When SrTiO3 (Pm-3m) is measured, the density is 5.1 g/cm³ and a = 3.905 Å (cubic perovskite, bulk). Calculations on cubic SrTiO3 [Pm-3m] with DFT (PBE) yield a density of 4.977 g/cc, an avg. NN distance r_NN of 2.134 angstrom, a cell length a of 3.941 angstrom and an average of the 6 shortest interatomic distances from the Ti site of 1.971 angstrom.
Calculations on orthorhombic Sc4In2BN7 [Imm2] with DFT (PBE) yield a density of 5.299 g/cc, an avg. NN distance r_NN of 2.095 angstrom, a cell length a of 3.167 angstrom, a length of lattice vector b of 4.468 angstrom, a c lattice constant of 22.96 angstrom and an average of the 6 shortest interatomic distances from the B site of 2.267 angstrom.
In experiments on CaSe (Fm-3m), the density is 3.8 g/cm³ (cubic, 298 K) and a = 5.916 Å (NaCl type, 298 K). With DFT-LDA, we obtain for cubic calcium monoselenide (CaSe) [Fm-3m] a density of 4.047 g/cc, an avg. NN distance r_NN of 2.901 angstrom, a cell length a of 5.803 angstrom and an average of the 6 shortest interatomic distances from the Se site of 2.901 angstrom.
With DFT (PBE), we obtain for monoclinic HfSi3C2Ge2 [Pm] a density of 5.870 g/cc, an avg. NN distance r_NN of 2.075 angstrom, a cell length a of 5.167 angstrom, a length of lattice vector b of 3.069 angstrom, a c lattice constant of 7.706 angstrom and a β (conventional cell) of 90.44 deg.
As measured, AlP (F-43m) has a density of 2.42 g/cm³ (zincblende, 298 K) and a = 5.47 Å (300 K). With r2SCAN meta-GGA, we obtain for zinc-blende aluminum monophosphide [F-43m] a density of 2.341 g/cc, an avg. NN distance r_NN of 2.372 angstrom, a cell length a of 5.479 angstrom and an average of the 4 shortest interatomic distances from the Al site of 2.372 angstrom.
With DFT (PBEsol), we obtain for trigonal Ir3Mo7 [P3m1] a density of 13.88 g/cc, an avg. NN distance r_NN of 2.727 angstrom, a cell length a of 2.745 angstrom, a c lattice constant of 22.90 angstrom and an average of the 12 shortest interatomic distances from the Mo site of 2.778 angstrom.
Calculations on tetragonal BiHF2 [P4/mmm] with DFT (PBEsol) yield a density of 4.697 g/cc, an avg. NN distance r_NN of 2.202 angstrom, a cell length a of 4.525 angstrom, a c lattice constant of 4.282 angstrom and an average of the 6 shortest interatomic distances from the Bi site of 2.222 angstrom.
Experimentally, WSe2 (P63/mmc) has a density of 9.2 g/cm³ (hexagonal, 298 K) and a = 3.282, c = 12.96 Å (2H hexagonal, quoted from earlier work). With rev-vdW-DF2, we obtain for 2H-tungsten(IV) selenide a density of 9.177 g/cc, an avg. NN distance r_NN of 2.546 angstrom, a cell length a of 3.302 angstrom, a c lattice constant of 13.10 angstrom and an average of the 3 shortest interatomic distances from the Se site of 2.546 angstrom.
In the lab, MgH2 (P42/mnm) shows a density of 1.45 g/cm³. Calculations on MgH2 [Pa-3] with r2SCAN meta-GGA yield a density of 1.594 g/cc, an avg. NN distance r_NN of 1.956 angstrom, a cell length a of 4.787 angstrom and a minimum nearest-neighbour distance for Mg of 1.956 angstrom.
Calculations on vacancy-ordered double perovskite cesium hexaiodohafnate (+2% biaxial strain in the (110) plane) with DFT (PBEsol) yield a density of 5.084 g/cc, an avg. NN distance r_NN of 3.099 angstrom, a shortest Hf nearest-neighbour distance of 2.830 angstrom, a longest Hf–neighbour distance in the first coordination sphere of 2.838 angstrom and an out-of-plane strain ε_⊥ for the (110) orientation of -1.016 %.
Calculations on trigonal AlGa2N3 [P3m1] (P3m1 order with 33% unlike pairs) with DFT (PBE) yield a density of 5.066 g/cc, an avg. NN distance r_NN of 1.934 angstrom, a cell length a of 3.187 angstrom and a c lattice constant of 15.53 angstrom.
Calculations on rhombohedral ZnMg6S7 [R-3m] with DFT (PBE) yield a density of 2.923 g/cc, an avg. NN distance r_NN of 2.601 angstrom, a cell length a of 3.685 angstrom, a c lattice constant of 63.12 angstrom and an average of the 6 shortest interatomic distances from the S site of 2.605 angstrom.
Measurements on NbN (P-6m2) find a = 2.94, c = 2.79 Å (diffraction). Measurements on NbN (NaCl type, Fm-3m) find a density of 8.371 g/cm³ (298 K, theoretical, from lattice constants). Calculations on WC-type NbN [P-6m2] with r2SCAN meta-GGA yield a density of 8.174 g/cc, an avg. NN distance r_NN of 2.230 angstrom, a cell length a of 2.953 angstrom, a c lattice constant of 2.876 angstrom and a minimum nearest-neighbour distance for Nb of 2.230 angstrom.
As measured, Mo (cubic, Im-3m) has a density of 10.2 g/cm³. With DFT-LDA, we obtain for hexagonal molybdenum (Mo) [P6/mmm] a density of 10.34 g/cc, an avg. NN distance r_NN of 2.520 angstrom, a cell length a of 4.603 angstrom, a c lattice constant of 2.520 angstrom and a minimum nearest-neighbour distance for Mo of 2.520 angstrom.
Experiment gives YPdBi (F-43m) a = 6.639 Å (300 K, powder X-ray diffraction). With DFT (PBEsol), we obtain for half-Heusler yttrium palladium bismuthide [F-43m] a density of 9.230 g/cc, an avg. NN distance r_NN of 2.869 angstrom, a cell length a of 6.626 angstrom and an average of the 8 shortest interatomic distances from the Pd site of 2.869 angstrom.
Calculations on ScGeSbSe4 [Cmme] with DFT (PBE) yield a density of 5.202 g/cc, an avg. NN distance r_NN of 2.772 angstrom, a cell length a of 7.912 angstrom, a length of lattice vector b of 11.11 angstrom, a c lattice constant of 8.068 angstrom and an avg. 1NN shell distance (Se site) of 2.817 angstrom.
With r2SCAN+rVV10, we obtain for orthorhombic ReMo3Se8 [Pmm2] a density of 7.446 g/cc, an avg. NN distance r_NN of 2.514 angstrom, a cell length a of 3.287 angstrom, a length of lattice vector b of 13.09 angstrom, a c lattice constant of 5.734 angstrom and an average of the 3 shortest interatomic distances from the Se site of 2.527 angstrom.
Calculations on rhombohedral HgCdTe2 [R3m] with DFT (PBEsol) yield a density of 6.900 g/cc, an avg. NN distance r_NN of 2.808 angstrom, a cell length a of 4.593 angstrom, a c lattice constant of 22.46 angstrom and an average of the 4 shortest interatomic distances from the Hg site of 2.817 angstrom.
Calculations on trigonal SiGe5C2 [P3m1] with rev-vdW-DF2 yield a density of 5.141 g/cc, an avg. NN distance r_NN of 2.183 angstrom, a cell length a of 3.133 angstrom, a c lattice constant of 31.55 angstrom and an avg. 1NN shell distance (Si site) of 2.072 angstrom.
Calculations on monoclinic CoPt5Si2Ge [Pm] with DFT (PBEsol) yield a density of 15.25 g/cc, an avg. NN distance r_NN of 2.392 angstrom, a cell length a of 6.319 angstrom, a length of lattice vector b of 3.598 angstrom, a c lattice constant of 6.378 angstrom and a β (conventional cell) of 119.1 deg.
Calculations on tetragonal NiMn3C [P4/mmm] with DFT (PBEsol) (remark: doubtful) yield a density of 7.446 g/cc, an avg. NN distance r_NN of 2.025 angstrom, a cell length a of 3.756 angstrom, a c lattice constant of 3.724 angstrom and an average of the 6 shortest interatomic distances from the C site of 1.873 angstrom.
With DFT (PBE), we obtain for TiZr2 [P63/mmc] a density of 5.858 g/cc, an avg. NN distance r_NN of 2.941 angstrom, a cell length a of 5.706 angstrom, a c lattice constant of 9.262 angstrom and an average of the 6 shortest interatomic distances from the Zr site of 2.869 angstrom.
With DFT (PBEsol), we obtain for tetragonal Ni2Au [I4/mmm] a density of 13.80 g/cc, an avg. NN distance r_NN of 2.474 angstrom, a cell length a of 2.972 angstrom, a c lattice constant of 8.567 angstrom and an average of the 14 shortest interatomic distances from the Ni site of 2.700 angstrom.
With PBE+D3(BJ), we obtain for trigonal Sc2Zn2S5 [P-3m1] a density of 3.803 g/cc, an avg. NN distance r_NN of 2.494 angstrom, a cell length a of 3.635 angstrom, a c lattice constant of 14.54 angstrom and an average of the 3 shortest interatomic distances from the Sc site of 2.449 angstrom.